orthorhombic CdCsCuSe₂ (Cmme), on the lattice of CsMgCuSe2; DD-RSH-CAM; calculated smallest direct gap 3.801 eV
orthorhombic AuBr₂Rb₃ (Immm); DFT-LDA; calculated smallest direct gap 3.361 eV
CdIn2GeN4 (I-42m), on the lattice of ZnIn2GeN4; HSE06 hybrid DFT; calculated smallest direct gap 1.528 eV
monoclinic AgNb₂ (C2/m); HSE06 hybrid DFT; calculated band gap 0.00 eV
cubic Co₄MgY (F4̄3m); PBEsol+SOC; net moment 0.78 μB per atom
rhombohedral C₂CdN₄Sr (R3̄m), 1 + 1 superlattice; r2SCAN meta-GGA; mean electron mass 0.67 electron masses
tetragonal ordered CdSe₀.₅S₀.₅ (P4̄m2), 4 + 4 superlattice; r2SCAN meta-GGA (remark: doubtful: the k-mesh, or the interpolation on it, may be too coarse); mean lattice thermal conductivity at 300 K 6.092 W/(m K); lattice thermal conductivity along the c axis at 300 K 5.624 W/(m K); mean lattice thermal conductivity at 300 K with a single isotope of each element 6.245 W/(m K)
hexagonal CRhW₂ (P6₃/mmc); r2SCAN+SOC; energy of formation 0.04 eV per atom
PbHg3Se2Te2 (Cm); r2SCAN meta-GGA; energy of formation -0.27 eV per atom
monoclinic KNaNb₂O₆ (Pm), -2.25% biaxial strain in the (001) plane; r2SCAN meta-GGA; static permittivity 43.9 [experiment: unstrained KNaNb2O6 (alloy, Amm2): static permittivity 250 (90% dense, 295 K, impedance analyser at 100 kHz)]
trigonal HfSe₈Sn₃ (P3̄m1); r2SCAN+D3(BJ); highest zone-centre vibration of the computed cell 245.1 cm⁻¹; energy of mixing from SnSe2 and HfSe2 in the P-3m1 structure 44.87 meV/atom
rhombohedral AsAuBa₂ (R3m); MS2 (remark: doubtful: it includes the strain energy of another functional's geometry); energy relative to the Fm-3m structure 85.88 meV/atom